crystal	symmetry	system	expt.	method	remark	result
strontium yttrium oxide (Sr3Y4O9)	R3	-	-	SevenNet-0 (machine-learned potential)	-	volume 16.6 Å³ per atom
AgAlS2	P3m1	+1% biaxial strain in the (10-10) plane	unstrained AgAlS2 (chalcopyrite, I-42d): band gap = 3.13 eV	DFT (LDA)	-	computed smallest direct gap 1.794 eV
BeCdPb2P4	I-4	-	-	DFT-PBEsol	-	elastic constant C44 42.00 GPa; Poisson's ratio (Hill average) 0.285; longitudinal speed of sound in a polycrystal 4.231 km/s; transverse speed of sound in a polycrystal 2.318 km/s; elastic Debye temperature 269.3 K
cesium rubidium scandium oxide (CsRbSc2O4)	P-6m2	-	-	MACE-MPA-0 (machine-learned potential)	-	elastic constant C44 32.39 GPa; Poisson's ratio (Hill average) 0.267; longitudinal speed of sound in a polycrystal 5.826 km/s; transverse speed of sound in a polycrystal 3.283 km/s; elastic Debye temperature 432.7 K
intermetallic W2Ti	Cmmm	-	-	hybrid DFT (HSE06)	-	volume 15.8 Å³ per atom
cesium lithium silver fluoride (Cs2LiAg3F6)	C2	at the lattice parameters of Cs2Na3LiF6	-	hybrid DFT (HSE06)	-	computed band gap 3.42 eV
calcium scandium oxide (Ca3Sc4O9)	R3	-	-	MACE-MPA-0 (machine-learned potential)	-	shear modulus (Hill average) 54.75 GPa; Young's modulus (Hill average) 143.4 GPa; elastic constant C11 225.2 GPa; elastic constant C12 97.19 GPa; elastic constant C13 52.83 GPa; elastic constant C33 276.2 GPa
TiSb2O6F2	P-3	-	-	rVV10	-	volume 15.8 Å³ per atom
lithium indium aluminum selenide (Li3InAl2Se6)	I-4	-	-	DFT (r2SCAN)	-	lattice constant a 5.910 Å; lattice constant c 33.27 Å; density 3.792 g/cm³; mean distance to the nearest neighbour 2.452 Å
CsSrInI6	P312	-	-	DFT (r2SCAN)	-	volume 53.4 Å³ per atom
lithium beryllium zinc antimonide (Li2BeZnSb2)	P-4m2	-	-	DFT (r2SCAN)	-	mean lattice thermal conductivity at 300 K 5.317 W/(m K); lattice thermal conductivity across the c axis at 300 K 5.639 W/(m K); lattice thermal conductivity along the c axis at 300 K 4.673 W/(m K); mean lattice thermal conductivity at 300 K with a single isotope of each element 5.417 W/(m K)
sodium magnesium zirconium selenide (Na2MgZrSe4)	P2/m	(010)-plane biaxial strain: +1%, cell clamped out of plane	-	DFT-PBEsol	-	energy relative to the unstrained cell 1.393 meV/atom; mean in-plane stress, positive in tension 0.962 GPa
Ag5Sn	C2	-3% biaxial strain in the (100) plane, other dimensions held	-	r2SCAN+SOC	-	density of states within about 0.2 eV of the Fermi level 0.262 states/eV per atom
LiCaRuGa3	R3m	+1.5% biaxial strain in the (0001) plane	-	DFT (r2SCAN)	-	volume 17.9 Å³ per atom
stannite-type Cu2CdSnSe4	-	-1.2% equibiaxial strain in (100)	unstrained Cu2CdSnSe4 (I-42m): volume = 24.26 Å³/atom (diffraction)	CHGNet 0.3.0 (machine-learned potential)	-	volume 25.3 Å³ per atom
YRhInAl4	P4/mmm	-	-	DFT (r2SCAN)	-	resistivity at 300 K 12.3 μΩ cm
TaTi3CN3	P-6m2	-	-	hybrid DFT (HSE06)	-	formation energy -1.31 eV per atom
intermetallic YCu4In	F-43m	-	-	DFT-PBEsol	-	shear modulus (Hill average) 57.20 GPa; Young's modulus (Hill average) 147.7 GPa; elastic constant C11 177.9 GPa; elastic constant C12 87.93 GPa; elastic constant C44 67.18 GPa; Poisson's ratio (Hill average) 0.291
W2SO5	P4mm	-	-	PBE0	-	computed smallest direct gap 2.573 eV
ScGaZnO4	R3m	-0.75% biaxial strain in the (0001) plane	-	rVV10	-	volume 11.7 Å³ per atom
Ag2HgSiS2Se2	Fmm2	-	-	DFT (r2SCAN)	without LO-TO splitting	highest zone-center phonon frequency 480 cm⁻¹
scandium ruthenium boride (ScRu3B2)	P6/mmm	-	-	PET-OMat-S (machine-learned potential)	-	bulk modulus 230 GPa
zirconium hafnium carbide (Zr2HfC3)	Immm	-	-	MS-B86bl	-	formation energy -0.95 eV per atom
intermetallic CsNa2Bi	Pmmn	ε = -1.5% along [010], all other strain components zero	-	hybrid DFT (HSE06)	without LO-TO splitting	highest zone-center phonon frequency 184 cm⁻¹
defect chalcopyrite CdAl2Te4	-	-	density = 5.1 g/cm³ (defect chalcopyrite, structure uncertain), a = 6.011, c = 12.21 Å (defect chalcopyrite (uncertain), 298 K)	DFT (r2SCAN)	-	density 4.856 g/cm³; mean distance to the nearest neighbour 2.666 Å; lattice constant a 6.244 Å; lattice constant c 11.87 Å; mean distance from the Te site to its 3 nearest neighbours 2.706 Å
molybdenum tungsten nitride (MoW2N3)	R32	-	-	hybrid DFT (HSE06)	-	volume 10.0 Å³ per atom
TaAgCu4	F-43m	-	-	PET-OMAD-S (machine-learned potential)	without LO-TO splitting	highest zone-center phonon frequency 370 cm⁻¹
molybdenum boride (MoB4)	P63/mmc	-	-	PBEsol+DMFT	-	largest lasting moment of a d shell in the paramagnet 0.000 μB; largest instantaneous moment of a d shell 1.712 μB; mass enhancement of the quasiparticles 1.046
CaHgSe2	R-3m	-	-	PET-OMat-S+D3(BJ) (machine-learned potential)	-	formation energy -1.00 eV per atom
tungsten zirconium carbide (WZr3C4)	Amm2	-	-	hybrid DFT (HSE06)	-	density of states within about 0.2 eV of the Fermi level 0.356 states/eV per atom
rubidium copper sulfide (RbCuS)	I4/mmm	starting from the I-4m2 structure	-	DFT-PBEsol	-	volume 31.9 Å³ per atom
indium lead antimonide (InPbSb2)	R-3m	-	-	DFT (r2SCAN)	-	formation energy -0.02 eV per atom